Q: What does PET-OMat-S (machine-learned potential) give for WTaNbMo3 in Cmm2, No. 35?
A: The lowest optical phonon frequency at Γ (imaginary shown as negative) is 59.60 cm⁻¹.

Task: estimate the PET-MAD-S 1.6 (machine-learned potential) result for NaSn3 in Pm-3m, No. 221.
Answer: Voigt–Reuss–Hill shear modulus 16.45 GPa, Young's modulus (Voigt–Reuss–Hill average) 43.40 GPa, elastic constant C11 58.27 GPa, elastic constant C12 31.02 GPa, elastic constant C44 18.64 GPa and Poisson's ratio (Hill) 0.320

Task: estimate the DFT-PBEsol result for MgZn2O3 in R3, No. 146 (under an applied pressure of 5 GPa).
Answer: electron effective mass 0.23 mₑ

Task: estimate the SCAN result for InAlSb2 in R3m.
Answer: electron effective mass 0.04 mₑ

Q: What does DFT-PBE give for aluminum orthotantalate in Cmmm, No. 65 (ε_biax = +1% in the (100) plane)?
A: The atomic volume is 10.8 Å³ per atom.
Experimentally, unstrained AlTaO4 (C2/m) has a volume of 11.73 Å³/atom (diffraction).

Q: What does HSE06@PBE give for In2GeSiO7 in Cm, No. 8 (ε_biax = +1.6% in the (001) plane)?
A: The computed smallest direct gap is 4.105 eV.

Task: estimate the WC result for AuAg in Pm-3m, No. 221.
Answer: computed electronic band gap 0.00 eV

Task: estimate the DFT-PBEsol result for fluorite-type CoSi2 in Fm-3m (+3% biaxial strain in the (001) plane).
Answer: atomic volume 12.9 Å³ per atom
Measurements on unstrained CoSi2 (Fm-3m) find a volume of 12.87 Å³/atom (diffraction).